Calculated properties

We ran r²SCAN+U on monoclinic YCrW2O8 (space group P2/c) and found that its theoretical least direct gap is 0.78 eV and its theoretical band gap with spin-orbit coupling is 0.73 eV. When monoclinic Cr3Sn2Se8 (space group C2/m) is calculated with r2SCAN meta-GGA, the shear modulus is 29.5 GPa, the Young's modulus is 71.8 GPa, the Poisson ratio is 0.22, the density is 5.53 g/cm³, the hydrostatic bulk modulus is 41.1 GPa and the universal anisotropy index is 0.37. When monoclinic Pb2YNpO6 (space group P21/c) is calculated with r²SCAN+U, the theoretical band gap is 1.97 eV. When rhombohedral Ba2CaPt9 (space group R-3m) is calculated with r2SCAN meta-GGA, the mean Bader charge (Ba) is 1.25 e, the mean Bader charge (Ca) is 1.52 e and the mean Bader charge (Pt) is -0.45 e. We ran HSE06 hybrid DFT on triclinic C14H14BrN (space group P-1) and found that its theoretical least direct gap is 4.40 eV and its theoretical band gap with spin-orbit coupling is 4.39 eV. When Ba3Fe2TiO9 (space group P-3m1) is calculated with r²SCAN+U, the site moments (Ti) is -0.03 μB. When orthorhombic Y4Pt3Si (space group Pmm2) is calculated with r2SCAN meta-GGA, the colour CIELAB (L*) is 75, the colour CIELAB (a*) is 1, the colour CIELAB (b*) is 1 and the colour CIELAB (C*) is 2. We ran r2SCAN meta-GGA on Ba3Si2B6O16 (space group P-1) and found that its hydrostatic bulk modulus is 84.5 GPa. We ran r2SCAN meta-GGA on orthorhombic Ti2Zn2Ga (space group Cmmm) and found that its reflectance (450 nm) is 50 %, its reflectance (550 nm) is 51 %, its reflectance (633 nm) is 57 % and its reflectance (650 nm) is 58 %. We ran r2SCAN meta-GGA on rhombohedral Sr2Ni17 (space group R-3m) and found that its states at the Fermi level is 0.96 per eV per atom. We ran r²SCAN+rVV10 on monoclinic SbPS4 (space group P21/m) and found that its density is 3.12 g/cm³. When CrGa2 (space group P4/mmm) is calculated with r2SCAN meta-GGA, the bulk modulus is 73 GPa. When Cs2CuNbS4 (space group Fddd) is calculated with r²SCAN+rVV10, the nearest neighbours (Nb–S) is 2.29 Å, the nearest neighbours (Cu–S) is 2.32 Å and the nearest neighbours (Cs–S) is 3.57 Å. We ran r2SCAN meta-GGA on tetragonal MoPd7 (space group I4/mmm) and found that its field gradient Vzz (Mo) is -0.54 ×10²¹ V/m², its field gradient's asymmetry (Mo) is 0.17, its quadrupole coupling size (Mo) is 0.286 MHz and its highest NQR line (Mo) is 0.085 MHz. When Sc6RuIn3 (space group P21/m) is calculated with r2SCAN meta-GGA, the theoretical band gap is 0.00 eV. We ran r²SCAN + SOC on cubic Li6CaBr8 (space group Fm-3m) and found that its r2SCAN gap with the coupling is 5.46 eV. When VCrZn4 (space group F-43m) is calculated with r2SCAN meta-GGA, the unscreened plasma energy of free electrons is 2.56 eV, the lowest plasmon is 14.12 eV, the sunlight absorbed by an opaque piece is 49 %, the daylight through a 10 nm film is 14 % and the mean interband ε2 from 800 to 2500 nm is 12. We ran r2SCAN meta-GGA on defect stannite ZnGa2Se4 and found that its gap slope with pressure is 59.6 meV/GPa, its theoretical gap slope with log volume is -2.74 eV, its theoretical least direct gap slope with log volume is -2.74 eV and its hydrostatic bulk modulus is 46.0 GPa. In the lab, ZnGa2Se4 (I-42m) shows a bulk modulus of 47 GPa (defect stannite, powder, 300 K, high-pressure X-ray diffraction). We ran r2SCAN meta-GGA on orthorhombic MnPaSe3 (space group Cmcm) and found that its nearest neighbours (Mn–Se) is 2.56 Å and its nearest neighbours (Pa–Se) is 2.88 Å. We ran r2SCAN meta-GGA on tetragonal Ti10AlSb5 (space group I422) and found that its magnetisation is 0.037 T and its spin polarisation at Fermi level is 5 %. When Ti2Nb3Cu2 (space group C2/m) is calculated with r2SCAN meta-GGA (remark: metallic, and in good metals electrons carry most of the heat), the bulk over shear modulus is 3.48, the longitudinal sound speed is 5.21 km/s, the transverse sound speed is 2.38 km/s, the mean sound speed is 2.68 km/s, the Debye temperature is 317 K and the minimum lattice thermal conductivity is 0.88 W/(m K). When orthorhombic CsCdScF6 (space group Imma) is calculated with r2SCAN meta-GGA, the energy of formation is -3.41 eV/atom. When orthorhombic SrGaZr2N4 (space group Cmcm) is calculated with r2SCAN meta-GGA, the electrons per atom (filled shells, N 2p) is 4.3 and the band centre from the Fermi level (filled shells, N 2p) is -4.75 eV. We ran r²SCAN+U on cubic LiSr4Mo3O12 (space group Im-3m) and found that its volume is 12.7 Å³/atom.